Simulation summary

compound, space group, system, method, remark, result, expt.
ordered W0.5Mo0.5N, Pmm2, -, PET-OMat-S (machine-learned potential), without LO-TO splitting, highest optical phonon frequency at Γ 583 cm^-1, -
YNbO4, P2/c, +1% biaxial strain in the (010) plane, DFT-PBEsol, -, energy difference ΔE with respect to the unstrained lattice 2.269 meV/atom; mean in-plane normal stress in the tension-positive convention 3.212 GPa, -
TiTaAl6, C2/m, biaxially strained by -2% in the (001) plane, optB88-vdW, -, D(E) averaged from about 0.2 eV below to about 0.2 eV above EF 0.320 states/eV per atom, -
InGaSSe, -, 2D sheet, HSE03, -, theoretical lowest direct band-gap energy E_dir 2.019 eV, -
GaLuO3, Cm, -, vdW-DF-cx, "doubtful: the cells may differ in a second way, such as a distortion that only some of them made, so their differences needn't come from the stated change", formation enthalpy -2.81 eV per atom, -
HfV3O8, P-4m2, -, DFT-PBE, -, atomic volume 11.8 Å3/atom, -
MnP-type PdSn, -, biaxially strained by -1% in the (100) plane, DFT-r2SCAN, -, atomic volume 19.4 Å3/atom, unstrained PdSn (Pnma): volume 18.74 Å³/atom (diffraction)
MoVAs3, C2/m, -, DFT-PBE, -, formation enthalpy -0.32 eV per atom, -
Ti3PtSi4, Pm, +3% biaxial strain in the (001) plane, DFT-PBEsol, -, atomic volume 14.7 Å3/atom, -
Cd4Se2STe, Pmm2, "uniaxially strained by +3% along [100], zero transverse strain", PET-OMAD-S (machine-learned potential), -, energy difference ΔE with respect to the unstrained lattice 5.978 meV/atom; axial stress under uniaxial loading (tensile positive) 2.177 GPa, -
Hf3Nb3C4, P3m1, at 2.5 GPa, optB88-vdW, -, D(E) averaged from about 0.2 eV below to about 0.2 eV above EF 0.507 states/eV per atom, -
zinc-blende ZnSe, F-43m, biaxially strained by -1% in the (001) plane, DFT-PBEsol, -, lowest optical phonon frequency at Γ (imaginary shown as negative) 211.5 cm^-1, -
TaSiC2, R3m, -, DFT-PBE, -, formation enthalpy 0.06 eV per atom, -
Al3Sb2As, P3m1, -, DFT-PBE, -, bulk modulus B 54 GPa, -
LiBaVF6, P-31c, -, PBE+U, -, magnetic moment 0.22 μB per atom, -
Au6CSi2, P-62m, at 4 gigapascals, DFT-PBEsol, -, D(E) averaged from about 0.2 eV below to about 0.2 eV above EF 0.383 states/eV per atom, -
InGa2AlP4, P-4m2, uniaxial [001] strain of +1.5%, DFT-PBEsol, -, εs 12.7, -
MgZn2O3, Cmc21, -1.6% uniaxial strain along [010], DFT-PBE, -, theoretical band gap 1.38 eV, "MgZn2O3 (alloy, P63mc): band gap 3.99 eV (film, optical transmission)"
ZrPtGe2, Pmn21, -, DFT-PBEsol, -, atomic volume 17.4 Å3/atom, -
CoCdZn2O4, Pm, -, DFT-PBE, -, average nearest-neighbor distance at the 4-coordinate Co site 1.974 Å, -
HfZr6RuN8, P2/m, -, DFT-PBE, doubtful: it includes the strain energy of another functional's geometry, formation enthalpy -1.43 eV per atom, -
α-LiGaO2, -, uniaxial [0001] strain of -0.5%, PBE0@PBE, -, theoretical band gap 6.46 eV, "unstrained LiGaO2 (Pna21): band gap 5.6 eV (powder, optical band gap)"
Pt2Ni3Ge2Si3, P3m1, -, DFT-PBEsol, -, atomic volume 15.0 Å3/atom, -
3C-SiC, -, -, GFN1-xTB (tight binding), -, theoretical lowest direct band-gap energy E_dir 3.830 eV, "smallest direct gap 6.0 eV (3C, 298 K)"
NaS, P63/mmc, started as NiAs type, DFT-PBE, -, density ρ 2.224 g/cc; average distance from each atom to its closest neighbor 2.838 Å; length of lattice vector a 3.404 Å; c-axis lattice parameter 8.191 Å; closest interatomic contact involving sodium 2.838 Å, "NaS (α, Na2O2 type, P-62m): density 2.01 g/cm³"
Ag5CuSn2, Pmm2, -, rev-vdW-DF2, doubtful: it includes the strain energy of another functional's geometry, formation enthalpy 0.07 eV per atom, -
V12AlSn3, Pmmm, at 5 gigapascals, PET-OMat-S (machine-learned potential), -, atomic volume 14.5 Å3/atom, -
BaSrHfTiO6, Pmmm, biaxially strained by -1% in the (100) plane, DFT-r2SCAN, -, atomic volume 13.1 Å3/atom, -
GaSc3O6, R3, -, r²SCAN+rVV10, -, conduction-band effective mass 1.88 mₑ, -
CaSe, Fm-3m, in the PbSe lattice, DFT (LDA), -, conduction-band effective mass 0.41 mₑ, -
Al2Ta3C5, C2/m, -, DFT-r2SCAN, -, D(E) averaged from about 0.2 eV below to about 0.2 eV above EF 0.164 states/eV per atom, -
SnSi2Ge3, Imm2, biaxially strained by -2.4% in the (001) plane, DFT-PBE, -, energy difference ΔE with respect to the unstrained lattice 11.18 meV/atom; mean in-plane normal stress in the tension-positive convention -3.115 GPa, -